Simulation summary

According to a hybrid's calculation of manganese's light (HSE06 ΔSCF on r2SCAN+U's structure, scaled to measurement), CdSb2O4 in P4_2/mbc has a Mn²⁺ photoluminescence (PL) energy of 1.754 eV.
According to hybrid DFT (HSE06), Ga2Al2SiO8 in C2/m has a calculated min. direct gap of 5.40 eV.